First-principles data

With DFT (r2SCAN), we obtain for ThPdGa2 in Cmcm a density of 10.11 g/cc, an energy relative to competing phases of 29 meV atom⁻¹, an E_coh of 4.70 eV per atom and an electronic density of states at the Fermi level N(E_F) of 0.24 per eV per atom.
Calculations on tetragonal LiYF4 with DFT (r2SCAN) yield an electronic part of the relative permittivity at the r²SCAN level of 2.24.
With r²SCAN+rVV10, we obtain for Pb2BrCl3 in R3m a static dielectric constant ε_0 of 28.9.
Calculations on Cs3Au3Sb2 in R-3m with DFT (r2SCAN) yield a mean atomic volume of 37.7 Å³/atom.
With DFT (r2SCAN), we obtain for KI5O12 in C2 a net spin moment of 0.00 μB per atom.
With r²SCAN with independent particles and HSE06's gap, at 589 nm, we obtain for LuGaF6 in R-3 (gap: HSE06, wavelength: 589, thickness: 500) a sub-direct-gap refractive index n(589 nm) of 1.43 and a double refraction at 589 nm (if that is longer than the direct-gap wavelength) of 0.001.
Calculations on half-Heusler TiPdSb with DFT (r2SCAN) yield a density of 7.60 g/cc, an energy relative to competing phases of 79 meV atom⁻¹, an E_coh of 4.34 eV per atom and an electronic density of states at the Fermi level N(E_F) of 0.74 per eV per atom.
With DFT (r2SCAN), we obtain for LuNiGa5 in P4/mmm a density of 8.34 g/cc, an energy relative to competing phases of -6 meV atom⁻¹, an E_coh of 3.77 eV per atom and an electronic density of states at the Fermi level N(E_F) of 0.36 per eV per atom.
With r²SCAN+rVV10, we obtain for Nb2MoAsTe3 in P2_1/m a calculated bandgap energy of 0.00 eV.
Calculations on K5Na5Tl2O8 in Pmc2_1 (temperature: 300) with DFT (r2SCAN) yield a lattice thermal conductivity along the most conductive direction at room temperature (BTE, r2SCAN) of 1.01 W/(m·K), an average lattice thermal conductivity κ_L at room temperature without isotope scattering (Boltzmann transport equation, r2SCAN) of 0.84 W/(m·K), a r2SCAN BTE 4ph share of heat-carrying phonon scattering at room temperature of 15 % and a r2SCAN BTE mean free path Λ_50 at 50% thermal conductivity accumulation at room temperature of 7.7 nm.
With DFT (r2SCAN), we obtain for MoP2 in Cmc2_1 a resistivity ρ at 300 K of 39.6 micro-ohm cm. As measured, MoP2 (Cmc21) has a resistivity of 25.78 μΩ cm (orthorhombic Cmc21, single crystal, 300 K, four-probe resistivity).
With DFT (r2SCAN), we obtain for Li2Cd3SiAs4 in I-42m a formation energy from the elements of -0.35 eV per atom.
Calculations on ThPdAs2 in P4/nmm with DFT (r2SCAN) (remark: the magnetic order is undecided) yield a largest atomic magnetic moment of 0.10 μB, a volume magnetization μ_0M of 0.02 T, a magnitude of the spin polarization at the Fermi level of 7 % and a FM stabilisation energy against the most favourable competing order of 1.4 meV per magnetic atom.
Calculations on Cs2AlBrF4 in P4/mmm with hybrid DFT (HSE06) yield a calculated bandgap energy of 5.61 eV.
Calculations on Lu3Ir in Pnma with DFT (r2SCAN) yield a Fermi speed of 2.60 10⁵ m/s.
With G0W0@r²SCAN (with r²SCAN's spin-orbit coupling added), we obtain for Rb2HfSe3 in C2/c a calculated G₀W₀+SOC gap difference E_g(direct) − E_g(fundamental) of 0.00 eV.
Calculations on AuAl9 in Cmcm with DFT (PBEsol) yield a PBEsol orientation-averaged coefficient of linear thermal expansion α at room temperature in the full quasiharmonic approximation of 19.3 ×10⁻⁶ K⁻¹, a PBEsol percentage of the other modes' thermal expansion cancelled at room temperature by phonons that stiffen on expansion of 0.0 % and a mean linear CTE mismatch vs 21 × 10⁻⁶/K at room temperature (PBEsol) of 3.5 ×10⁻⁶ K⁻¹.
Calculations on LiGaO2 in I-42d with DFT (r2SCAN) yield a formation energy from the elements of -2.19 eV per atom.
With Boltzmann equation in PET-MAD, on a structure that the potential relaxed and DFT didn't, we obtain for CoSc7I12 in R-3 (temperature: 300) an off-diagonal share of the lattice thermal conductivity at room temperature in an MLIP-based BTE calculation of 13 %, a 4ph share of the total scattering rate of heat-carrying phonons at room temperature (phonon BTE with an ML potential) of 6 % and a Λ at κ_cum/κ_L = 0.5 (MLP-based phonon BTE, 300 K) of 18.6 nm.
Calculations on Hg3Nb2O2F8 in P1 with r²SCAN+rVV10 yield a formation energy from the elements of -2.55 eV per atom.
With phonons alone in r²SCAN, at 300 K, we obtain for CuBeSi in P4/nmm a mean free path of conduction electrons at room temperature with the r2SCAN meta-GGA of 11.6 nm.
Calculations on LiCdGaF6 in P-31c with DFT (r2SCAN) yield a mean atomic volume of 11.3 Å³/atom.
Calculations on Ag2SbTe3 in P-3m1 with r²SCAN+rVV10 yield a mean atomic volume of 26.5 Å³/atom.
Calculations on Rb3OCl in Cmcm with DFT (r2SCAN) yield a formation energy from the elements of -1.52 eV per atom.